CuCrSe2 in R3m was studied in DFT-HSE06, where its calculated bandgap energy equals 0.93 eV.
Within DFT-r2SCAN, malayaite (CaSnSiO5) is found to have a magnetic moment of 0.00 μB/atom.
Ag3TaS4 in I-43m was studied in DFT-r2SCAN, where its formation enthalpy equals -0.45 eV atom⁻¹.
Within r2SCAN+D4, Ge2Sb2Te4Se in P3m1, no. 156 is found to have a magnetic moment of 0.00 μB/atom.
Within DFT-r2SCAN, TmMg2Ir4B in P2/m is found to have a formation enthalpy of -0.60 eV atom⁻¹.
Within r2SCAN+U, iron difluoride in C2/m, no. 12 is found to have a formation enthalpy of -2.49 eV atom⁻¹. In experiments on FeF2 (P42/mnm), the formation enthalpy is -711.3 kJ/mol (298 K).
NbPdSi in Pnma, no. 62 was studied in DFT-r2SCAN, where its magnetic moment equals 0.00 μB/atom.
lithium metaborate in P21/c, no. 14 was studied in DFT-HSE06, where its calculated bandgap energy equals 7.73 eV. As measured, LiBO2 (P21/c) has an optical gap of 7.56 eV (vacuum-UV transmission cutoff).
Ca2CoTeO6 in P21/c was studied in r2SCAN+rVV10, where its volume per atom equals 11.6 A^3/atom.
ZnTh3P2N8 in P-3, no. 147 was studied in DFT-r2SCAN, where its magnetic moment equals 0.00 μB/atom.
Within DFT-PBE, Ca2CrN3 in P-1, no. 2 is found to have a volume per atom of 13.8 A^3/atom. As measured, Ca2CrN3 (P-1) has a volume of 13.78 Å³/atom (173 K, diffraction).
Within r2SCAN+rVV10, Mn2TlAsTe in I4mm is found to have a volume per atom of 25.4 A^3/atom.
Within DFT-r2SCAN, Cu3Ga in Pm-3m is found to have a magnetic moment of 0.00 μB/atom.
Within DFT-r2SCAN, Y4Pt3Hg in Pm, no. 6 is found to have a crystal density of 10.30 g/cm³, a decomposition energy (negative if stable) of 15 meV atom⁻¹, a cohesive energy Ec of 5.39 eV atom⁻¹ and a density of states at the Fermi energy of 0.58 per eV per atom.
LiNbO3-type manganese metastannate was studied in r2SCAN+U, where its magnetic moment equals 0.00 μB/atom.
Li2ZnMnF6 in R-3, no. 148 was studied in r2SCAN+U, where its volume per atom equals 11.2 A^3/atom.
C2H2NI in Cm was studied in r2SCAN+D4, where its crystal density equals 2.83 g/cm³ and its decomposition energy (negative if stable) equals 288 meV atom⁻¹.
Within r2SCANh, SrAcCuH6 in P3m1 is found to have a calculated direct band gap of 1.78 eV, a crystal density of 6.09 g/cm³ and a decomposition energy (negative if stable) of 88 meV atom⁻¹.
Within r2SCAN+U, Ba3MnAsF5 in P4/nmm, no. 129 is found to have a crystal density of 5.07 g/cm³ and a decomposition energy (negative if stable) of -97 meV atom⁻¹.
Rh2IrO6 in P21/c was studied in DFT-r2SCAN, where its formation enthalpy equals -0.97 eV atom⁻¹.
Mn2IrPt2Al2 in I4/mmm, no. 139 was studied in DFT-r2SCAN, where its magnetic moment equals 0.00 μB/atom.
Ti2Ir6B in Fm-3m, no. 225 was studied in DFT-r2SCAN, where its crystal density equals 16.98 g/cm³, its cohesive energy Ec equals 7.24 eV atom⁻¹ and its density of states at the Fermi energy equals 0.329 per eV per atom.
Within DFT-r2SCAN, PaFe4P12 in Im-3, no. 204 is found to have a calculated direct band gap of 0.17 eV.
YNbN2I2 in P21/m, no. 11 was studied in r2SCAN+D4, where its volume per atom equals 25.3 A^3/atom.
CaSiP2 in I-42d, no. 122 was studied in DFT-HSE06, where its calculated bandgap energy equals 2.07 eV.
Cs3GdSe3 in P63/m, no. 176 was studied in r2SCAN+rVV10, where its formation enthalpy equals -1.41 eV atom⁻¹.
NaNiMoF6 in P321 was studied in r2SCAN+U, where its magnetic moment equals 0.11 μB/atom.
Within DFT-r2SCAN, PmCuSi in P-62m is found to have a formation enthalpy of -0.55 eV atom⁻¹.
Within DFT-PBE, CeNi4IrAs3 in Cmc21, no. 36 is found to have a magnetic moment of 0.00 μB/atom.
Within DFT-r2SCAN, Hf4AsTe3 in P-6m2, no. 187 is found to have a magnetic moment of 0.00 μB/atom.
Within DFT-r2SCAN, ZrTaC2 in P63/mmc, no. 194 is found to have a crystal density of 10.26 g/cm³, a decomposition energy (negative if stable) of 92 meV atom⁻¹, a cohesive energy Ec of 8.02 eV atom⁻¹ and a density of states at the Fermi energy of 0.56 per eV per atom.
Sr2CoO3F in Fmm2 was studied in r2SCAN+U+rVV10, where its magnetic moment equals 0.00 μB/atom.